Q: What does vdW-DF-cx give for BaSiF6 (barium silicofluoride) (space group Fm-3m) (biaxial ε∥ = +4.5%, (001) plane)?
A: The average volume per atom is 21.4 A^3/atom.
As measured, unstrained BaSiF6 (R-3m) has a volume of 13.08 Å³/atom (diffraction).

Task: estimate the LDA result for Ga2 Ge1 N4 Zn1 (space group Pmm2).
Answer: average volume per atom 11.2 A^3/atom

Task: estimate the WC result for the Ni-Sn compound Ni3Sn (space group I4/mmm) (biaxial ε∥ = -3%, (110) plane).
Answer: average volume per atom 12.4 A^3/atom
Experiment gives unstrained Ni3Sn (Fm-3m) a volume of 13.37 Å³/atom (diffraction).

Task: estimate the HSE06 result for the cesium zinc phosphide Cs4ZnP2 (space group R-3m).
Answer: average volume per atom 43.7 A^3/atom

Q: What does PET-MAD-S 1.6+D3(BJ) (machine-learned potential) give for SrMg2P2 (space group P-3m1)?
A: The average volume per atom is 22.8 A^3/atom.

Task: estimate the SevenNet-l3i5 (machine-learned potential) result for MgHfIrGa (space group F-43m).
Answer: average volume per atom 17.1 A^3/atom

Task: estimate the rSCAN result for the Mg-Sc-Ir-Pt compound MgScIrPt (space group P4mm).
Answer: average volume per atom 16.1 A^3/atom

Task: estimate the r2SCAN-L result for Li3Sc3Ag3Al2Ga (space group Imm2).
Answer: average volume per atom 16.7 A^3/atom